Computed values

GGA-PBEsol run on L12 YPt₃ finished: density = 16.71 g/cm³, mean distance to the nearest neighbour = 2.872 Å, lattice constant a = 4.061 Å, mean distance from the Y site to its 12 nearest neighbours = 2.872 Å [experimental value: a = 4.075 Å (ordered Cu3Au type)]
GGA-PBEsol run on LiPt5 in P6/mmm finished: density = 15.76 g/cm³, mean distance to the nearest neighbour = 2.696 Å, lattice constant a = 5.229 Å, lattice constant c = 4.371 Å, mean distance from the Li site to its 18 nearest neighbours = 3.278 Å
GGA-PBEsol run on Ca3NSb in Pm-3m, +2.4% uniaxial strain along [001] finished: density = 3.780 g/cm³, mean distance to the nearest neighbour = 2.603 Å, shortest distance from N to its first shell of neighbours = 2.392 Å, longest distance from N to its first shell of neighbours = 2.458 Å, mean transverse strain = -0.373 %
GGA-PBEsol run on barium silver arsenide BaAg₂As₂ in I4/mmm finished: density = 7.409 g/cm³, mean distance to the nearest neighbour = 2.812 Å, lattice constant a = 4.483 Å, lattice constant c = 11.22 Å, mean distance from the Ag site to its 4 nearest neighbours = 2.693 Å [experimental value: a = 4.603, c = 10.867 Å (single crystal, 295 K, single-crystal and powder X-ray diffraction)]
GGA-PBEsol run on B3 N2 Sb1 in I4̄m2 finished: density = 5.170 g/cm³, mean distance to the nearest neighbour = 1.751 Å, lattice constant a = 2.644 Å, lattice constant c = 16.75 Å, mean distance from the Sb site to its 4 nearest neighbours = 2.644 Å
GGA-PBEsol run on zinc-blende CdS in F-43m finished: density = 4.835 g/cm³, mean distance to the nearest neighbour = 2.526 Å, lattice constant a = 5.833 Å, shortest distance from Cd to another atom = 2.526 Å [experimental value: density 4.82 g/cm³ (cubic), a = 5.818 Å (β (cubic))]
r²SCAN run on Ge1 Ir1 Ru1 Ti1 in P4mm finished: density = 11.94 g/cm³, mean distance to the nearest neighbour = 2.629 Å, lattice constant a = 3.151 Å, lattice constant c = 5.796 Å, mean distance from the Ti site to its 8 nearest neighbours = 2.671 Å
GGA-PBEsol run on chalcopyrite CuGaTe₂ finished: density = 6.017 g/cm³, mean distance to the nearest neighbour = 2.568 Å, lattice constant a = 5.988 Å, lattice constant c = 11.96 Å, mean distance from Ga to its 4 nearest neighbours = 2.642 Å [experimental value: density 5.99 g/cm³ (chalcopyrite), a = 5.994 Å (chalcopyrite)]
GGA-PBEsol run on intermetallic W₇Ta in Pm3̄ finished: density = 18.83 g/cm³, mean distance to the nearest neighbour = 2.599 Å, lattice constant a = 5.058 Å, mean distance from the Ta site to its 12 nearest neighbours = 2.829 Å
GGA-PBEsol run on ordered Hf₀.₅Ti₀.₅B₂ in Pmmm finished: density = 8.192 g/cm³, mean distance to the nearest neighbour = 1.977 Å, mean distance from Ti to its 12 nearest neighbours = 2.424 Å, mean distance from Hf to its 12 nearest neighbours = 2.449 Å
GGA-PBEsol run on CaNiCl3 in Pm-3m finished: density = 3.486 g/cm³, mean distance to the nearest neighbour = 2.494 Å, lattice constant a = 4.606 Å, mean distance from the Cl site to its 2 nearest neighbours = 2.303 Å
GGA-PBEsol run on normal spinel MgAl₂O₄, -1.5% biaxial strain parallel to (001) finished: density = 3.597 g/cm³, mean distance to the nearest neighbour = 1.911 Å, shortest distance from O to its first shell of neighbours = 1.907 Å, longest distance from O to its first shell of neighbours = 1.935 Å, strain normal to the (001) plane = 1.697 % [experimental value: unstrained MgAl2O4 (spinel, Fd-3m): density 3.59 g/cm³ (specific gravity)]
GGA-PBEsol run on intermetallic CuAl₂ in P4/mmm finished: density = 4.110 g/cm³, mean distance to the nearest neighbour = 2.489 Å, lattice constant a = 4.081 Å, lattice constant c = 2.850 Å, mean distance from the Cu site to its 10 nearest neighbours = 2.561 Å [experimental value: CuAl2 (θ, I4/mcm): density 4.36 g/cm³]
GGA-PBEsol run on zinc telluride ZnTe in F4̄3m, -0.5% biaxial strain parallel to (110) finished: density = 5.780 g/cm³, mean distance to the nearest neighbour = 2.619 Å, shortest distance from Te to its first shell of neighbours = 2.619 Å, longest distance from Te to its first shell of neighbours = 2.623 Å, strain normal to the (110) plane = 0.428 % [experimental value: unstrained ZnTe (zincblende, F-43m): density 5.636 g/cm³]
GGA-PBEsol run on antifluorite Rb2S in Fm-3m, -1.6% biaxial strain in the (001) plane finished: density = 3.081 g/cm³, mean distance to the nearest neighbour = 3.288 Å, shortest distance from S to its first shell of neighbours = 3.288 Å, longest distance from S to its first shell of neighbours = 3.288 Å, strain normal to the (001) plane = 1.184 % [experimental value: unstrained Rb2S (Fm-3m): density 2.91 g/cm³ (293 K)]
GGA-PBEsol run on nickel sulfide NiS in P4₂/mmc finished: density = 4.934 g/cm³, mean distance to the nearest neighbour = 2.170 Å, lattice constant a = 3.275 Å, lattice constant c = 5.695 Å, mean distance from the Ni site to its 4 nearest neighbours = 2.170 Å [experimental value: NiS (phase not stated): density 5.6 g/cm³]
GGA-PBEsol run on beta-Si₃N₄ in P6₃/m, starting from the P63 structure finished: density = 3.177 g/cm³, mean distance to the nearest neighbour = 1.737 Å, lattice constant a = 7.627 Å, lattice constant c = 2.911 Å, shortest distance from Si to another atom = 1.734 Å [experimental value: density 3.19 g/cm³ (β, hexagonal, theoretical density), a = 7.59, c = 2.92 Å (β, powder, X-ray and electron diffraction)]
GGA-PBEsol run on Rb in Im3̄m finished: density = 1.640 g/cm³, mean distance to the nearest neighbour = 4.827 Å, lattice constant a = 5.573 Å, mean distance from the Rb site to its 8 nearest neighbours = 4.827 Å [experimental value: density 1.53 g/cm³ (at STP), a = 5.605 Å (bcc)]
GGA-PBEsol run on trigonal BaSi₂ in P3̄m1 finished: density = 4.381 g/cm³, mean distance to the nearest neighbour = 2.696 Å, lattice constant a = 4.036 Å, lattice constant c = 5.200 Å, mean distance from the Ba site to its 6 nearest neighbours = 3.268 Å [experimental value: density 4.26 g/cm³ (high-pressure form, EuGe2 type), a = 4.065, c = 5.347 Å (polycrystal, powder XRD)]
r²SCAN run on niobium vanadium boride NbVB in P3m1 finished: density = 6.548 g/cm³, mean distance to the nearest neighbour = 2.160 Å, lattice constant a = 3.074 Å, lattice constant c = 4.792 Å, mean distance from the B site to its 6 nearest neighbours = 2.184 Å
GGA-PBEsol run on sodium phosphide NaP₃ in R3̄m finished: density = 1.582 g/cm³, mean distance to the nearest neighbour = 2.236 Å, lattice constant a = 5.016 Å, lattice constant c = 16.75 Å, mean distance from the P site to its first shell of neighbours = 1.978 Å
GGA-PBEsol run on pyrite-type CuSe₂ finished: density = 6.659 g/cm³, mean distance to the nearest neighbour = 2.422 Å, lattice constant a = 6.045 Å, mean distance from the Cu site to its 6 nearest neighbours = 2.531 Å [experimental value: a = 6.116 Å (krutaite)]
GGA-PBEsol run on TiAl2 in Fm-3m finished: density = 2.914 g/cm³, mean distance to the nearest neighbour = 2.661 Å, lattice constant a = 6.146 Å, mean distance from the Ti site to its 8 nearest neighbours = 2.661 Å [experimental value: TiAl2 (I41/amd): density 3.512 g/cm³ (X-ray density)]
r²SCAN run on alpha-Sc finished: density = 2.989 g/cm³, mean distance to the nearest neighbour = 3.232 Å, lattice constant a = 3.332 Å, lattice constant c = 5.195 Å, mean distance from the Sc site to its 12 nearest neighbours = 3.282 Å [experimental value: density 3 g/cm³ (hcp), a = 3.309, c = 5.256 Å (hcp)]
GGA-PBEsol run on half-Heusler ScPdSb in F4̄3m finished: density = 7.293 g/cm³, mean distance to the nearest neighbour = 2.723 Å, lattice constant a = 6.289 Å, mean distance from the Pd site to its 8 nearest neighbours = 2.723 Å
GGA-PBEsol run on hcp Tc in P6₃/mmc finished: density = 11.63 g/cm³, mean distance to the nearest neighbour = 2.685 Å, lattice constant a = 2.722 Å, lattice constant c = 4.355 Å, mean distance from the Tc site to its 12 nearest neighbours = 2.704 Å [experimental value: density 11.49 g/cm³ (hexagonal), a = 2.75, c = 4.4 Å (hcp, 298 K)]
GGA-PBEsol run on B3 N2 P1 in I4̄m2 finished: density = 3.331 g/cm³, mean distance to the nearest neighbour = 1.669 Å, lattice constant a = 2.772 Å, lattice constant c = 11.86 Å, mean distance from the P site to its 4 nearest neighbours = 1.866 Å
GGA-PBEsol run on intermetallic SrAg in P4/mmm finished: density = 5.712 g/cm³, mean distance to the nearest neighbour = 3.330 Å, mean distance from Sr to its 12 nearest neighbours = 3.499 Å, mean distance from Ag to its 12 nearest neighbours = 3.499 Å [experimental value: SrAg (orthorhombic, Pnma): density 5.13 g/cm³ (X-ray diffraction)]
GGA-PBEsol run on intermetallic CdIn₂ in Fm3̄m finished: density = 7.177 g/cm³, mean distance to the nearest neighbour = 2.951 Å, lattice constant a = 6.815 Å, mean distance from the Cd site to its 8 nearest neighbours = 2.951 Å
GGA-PBEsol run on ordered Sc₀.₅In₀.₅N in P4/mmm finished: density = 6.529 g/cm³, mean distance to the nearest neighbour = 2.277 Å, mean distance from Sc to its 6 nearest neighbours = 2.286 Å, mean distance from In to its 6 nearest neighbours = 2.286 Å
GGA-PBEsol run on ordered BaSe₀.₅S₀.₅ in P4/mmm finished: density = 4.761 g/cm³, mean distance to the nearest neighbour = 3.228 Å, mean distance from S to its 6 nearest neighbours = 3.228 Å, mean distance from Se to its 6 nearest neighbours = 3.228 Å
GGA-PBEsol run on intermetallic AuCuAl in F4̄3m finished: density = 9.743 g/cm³, mean distance to the nearest neighbour = 2.515 Å, lattice constant a = 5.809 Å, mean distance from the Au site to its 4 nearest neighbours = 2.515 Å